First-principles data

PBEsol gives Sn3GeTe4 (R3m) a length of lattice vector a of 8.778 Å, a lattice parameter c of 10.85 Å, a ρ_calc of 6.459 g/cm^3, a mean nearest-neighbor separation of 2.964 Å and an avg. distance from Te to its 6 NNs of 3.118 Å.
PBEsol gives the (110) surface plane of ZnO (F-43m) (film thickness 9.7 Å) an IP of 6.03 eV. As measured, ZnO (P63mc) has an ionisation energy of 8 eV (approximate).
PBEsol gives Ga3AlAs4 (Pm) a ρ_calc of 4.885 g/cm^3, a mean nearest-neighbor separation of 2.451 Å, a length of lattice vector a of 6.585 Å, a b of 3.996 Å, a lattice parameter c of 6.921 Å and a lattice parameter β (conventional cell) of 90.02 °.
SevenNet-0+D3(BJ) (machine-learned potential) gives the (001) surface plane of CsI (Fm-3m) (film thickness 11.4 Å) a surface formation energy of 0.12 J m-2.
PBE gives a Ta substitutional on vanadium in NbVN2 (Pmm2) (1-in-8 replacement) a substitutional energy of -0.16 eV.
HSE06@PBE gives the (110) surface plane of chalcopyrite MgSiAs2 (film thickness 8.4 Å) an EA of 4.05 eV.
LDA predicts that the (110) surface plane of B2 NiAl (film thickness 6.1 Å) (remark: doubtful: it includes the strain energy of another functional's geometry) has a surface formation energy of 2.02 J m-2.
LDA predicts that YScTa2O8 (P2) has a length of lattice vector a of 4.964 Å, a b of 5.481 Å and a lattice parameter c of 5.129 Å.
PBEsol gives a (110) film of CdZnTe2 (about 9 Å thick) an EA of 3.65 eV.
LDA predicts that the (001) surface plane of cuprostibite (Cu2Sb) (film thickness 6.2 Å) has a calculated bandgap energy of 0.00 eV. When bulk Cu2Sb (P4/nmm) is measured, the band gap is 0 eV (a metal, no gap).
r2SCAN+D4 gives CdHg3STe3 (Pmm2) a bulk modulus of 45 GPa.
rigid-ion Morse (force field) gives the (001) surface plane of TiO2 (Pnma) (film thickness 9.0 Å) (remark: doubtful) a surface formation energy of 0.76 J m-2. Experiment gives TiO2 (rutile, P42/mnm) a mean surface energy of 2.2 J/m² (anhydrous surface).
optB88-vdW gives a sheet of HfTaTe4 (P2/m) (1-layer slab) an electronic DOS in a window of about ±0.2 eV centered on the Fermi energy of 0.545 states/eV per atom.
r²SCAN gives the (001) surface plane of rock-salt ZrN (film thickness 11.4 Å) a mean nearest-neighbor separation of 2.251 Å, a separation of the film's two opposite outermost atomic planes of 9.302 Å and a shortest interatomic distance of 2.188 Å.
PBEsol predicts that a P substitutional on Cl (site 2 of 5) in Sc7Cl10 (C2/m) (1-in-20 replacement) has a substitutional energy of 2.65 eV.
LDA predicts that TiW2 (Fmmm) (remark: doubtful: it includes the strain energy of another functional's geometry) has an E_form of -0.05 eV per atom.